Crystal	Symmetry	Functional	Result	experimental value
Cu2Sb	P4/nmm	PET-OMAD-S (machine-learned potential)	Hill shear modulus 35.21 GPa; E_VRH 94.37 GPa; elastic stiffness constant C11 141.9 GPa; elastic stiffness constant C12 59.37 GPa; elastic stiffness constant C13 81.33 GPa; elastic stiffness constant C33 167.1 GPa	Young's modulus = 101 GPa (intermetallic grain in 70Bi-20Sb-10Cu solder, nanoindentation)
wurtzite BP	P63mc	PET-OMAD-S (machine-learned potential)	Hill shear modulus 137.8 GPa; E_VRH 322.3 GPa; highest Γ-point phonon frequency of the simulation cell 789.5 cm^-1; ν (Hill average) 0.169; vL (polycrystal) 10.74 km s⁻¹; transverse sound velocity vt of the polycrystalline aggregate 6.775 km s⁻¹	BP (F-43m): shear modulus = 136 GPa, Young's modulus = 324 GPa, Poisson's ratio = 0.19
trigonal BaMg2Sb2	P-3m1	PBEsol	Hill shear modulus 25.80 GPa; E_VRH 63.58 GPa; elastic stiffness constant C11 75.07 GPa; elastic stiffness constant C12 23.36 GPa; elastic stiffness constant C13 22.93 GPa	-
cubic Cu4I3Cl	P-43m	PET-OMAD-S (machine-learned potential)	Hill shear modulus 16.18 GPa; E_VRH 43.81 GPa; highest Γ-point phonon frequency of the simulation cell 197.1 cm^-1; E_mix (ref. CuI and CuCl, both F-43m) 20.93 meV per atom; ν (Hill average) 0.354; vL (polycrystal) 3.539 km s⁻¹	-
HgTe	F-43m	PBEsol	Hill shear modulus 14.26 GPa; E_VRH 38.42 GPa; elastic stiffness constant C11 52.56 GPa; elastic stiffness constant C12 36.56 GPa; elastic stiffness constant C44 21.00 GPa; ν (Hill average) 0.347	shear modulus = 14.7 GPa, Young's modulus = 39.4 GPa (290 K, Hill average from single-crystal stiffnesses), C11 = 53.86 GPa (single crystal, 290 K, ultrasonic), C12 = 36.6 GPa (cubic), C44 = 21.1 GPa (single crystal), Poisson's ratio = 0.344 (isotropic average of measured elastic constants)
MgO	-	PET-OMAD-S (machine-learned potential)	Hill shear modulus 126.8 GPa; E_VRH 302.2 GPa; elastic stiffness constant C11 295.9 GPa; elastic stiffness constant C12 97.24 GPa; elastic stiffness constant C44 149.3 GPa; ν (Hill average) 0.192	shear modulus = 130 GPa (periclase, 298 K), Young's modulus = 332 GPa (Kodak Irtran 5), C11 = 297.8 GPa (single crystal, 300 K), C12 = 91 GPa (rock-salt), C44 = 148 GPa (single crystal, 298 K, adiabatic), Poisson's ratio = 0.18 (298 K)
zinc-blende GaP	F-43m	PET-OMAD-S (machine-learned potential)	Hill shear modulus 45.07 GPa; E_VRH 113.5 GPa; elastic stiffness constant C11 119.2 GPa; elastic stiffness constant C12 58.20 GPa; elastic stiffness constant C44 58.60 GPa; ν (Hill average) 0.259	shear modulus = 56.5 GPa, Young's modulus = 142.9 GPa (zincblende, isotropic polycrystal average), C11 = 140.5 GPa (cubic), C12 = 65.2 GPa (zinc blende), C44 = 70.47 GPa (single crystal, 300 K), Poisson's ratio = 0.31 (single crystal)
cubic K4H3Cl	Pm-3m	PBEsol	Hill shear modulus 10.79 GPa; E_VRH 26.66 GPa; highest Γ-point phonon frequency of the simulation cell 542.4 cm^-1; E_mix (ref. KCl and KH, both Fm-3m) 32.08 meV per atom; ν (Hill average) 0.236; vL (polycrystal) 4.413 km s⁻¹	-
rhombohedral W4Ti	R-3m	PET-OMAD-S (machine-learned potential)	Hill shear modulus 92.84 GPa; E_VRH 247.8 GPa; elastic stiffness constant C11 373.7 GPa; elastic stiffness constant C12 191.2 GPa; elastic stiffness constant C13 185.3 GPa; elastic stiffness constant C33 377.5 GPa	-
cubic Mg8Sn3Si	Pm-3m	PBEsol	Hill shear modulus 29.24 GPa; E_VRH 72.48 GPa; highest Γ-point phonon frequency of the simulation cell 294.5 cm^-1; E_mix (ref. Mg2Si and Mg2Sn, both Fm-3m) 12.89 meV per atom; ν (Hill average) 0.239; vL (polycrystal) 5.095 km s⁻¹	-
trigonal Zr2HfCN2	P-3m1	SevenNet-0 (machine-learned potential)	Hill shear modulus 110.7 GPa; E_VRH 288.6 GPa; elastic stiffness constant C11 387.8 GPa; elastic stiffness constant C12 171.6 GPa; elastic stiffness constant C13 175.4 GPa; elastic stiffness constant C33 384.2 GPa	-
cubic Sr3CaF8	Pm-3m	PET-OMAD-S (machine-learned potential)	Hill shear modulus 37.00 GPa; E_VRH 95.08 GPa; highest Γ-point phonon frequency of the simulation cell 361.2 cm^-1; E_mix (ref. CaF2 and SrF2, both Fm-3m) 9.718 meV per atom; ν (Hill average) 0.285; vL (polycrystal) 5.455 km s⁻¹	-